MACE-MPA-0 (machine-learned potential) predicts that CoPtAl2 (Fm-3m) has a B_0 of 185 GPa.
EAM (force field) predicts that β-AlCo has a B_0 of 131 GPa. As measured, it has a bulk modulus of 162 GPa (CsCl type).
CHGNet 0.3.0 (machine-learned potential) gives WC-type NbN (P-6m2) a B_0 of 347 GPa. Measurements on NbN (hexagonal epsilon-NbN, P63/mmc) find a bulk modulus of 360 GPa (powder, synchrotron XRD in diamond-anvil cell).
PET-OMAD-S (machine-learned potential) gives ordered AlP0.5As0.5 (Pmn21, orthorhombic) a B_0 of 75 GPa.